Computed values

Compound, Symmetry, System, Theory, Average volume per atom [Å³/atom], lab value
wurtzite cadmium(II) sulfide, -, -, MS2, 25.4, volume 25.12 Å³/atom (diffraction)
Al3P2As, P3m1, -, GFN1-xTB (tight binding), 21.5, -
ordered Ge0.4Si0.6, R3m, -, DFT (PBE), 21.6, -
YScAlN3, P3m1, -, PET-OMat-S+D3(BJ) (machine-learned potential), 11.2, -
Pb2ZrHfO6, Amm2, -, SevenNet-l3i5 (machine-learned potential), 14.9, -
C36 TiCo2, P63/mmc, -1% uniaxial strain along [0001], DFT (PBEsol), 11.7, unstrained TiCo2 (Fd-3m): volume 12.55 Å³/atom (diffraction)
Rb6GaAlO6, Cm, "biaxial ε∥ = -1.2%, (001) plane", DFT (PBE), 20.5, -
Ga2Se2Te, R3m, -, PBE+D3(BJ), 23.0, Ga2Se2Te (I41md): volume 28.26 Å³/atom (diffraction)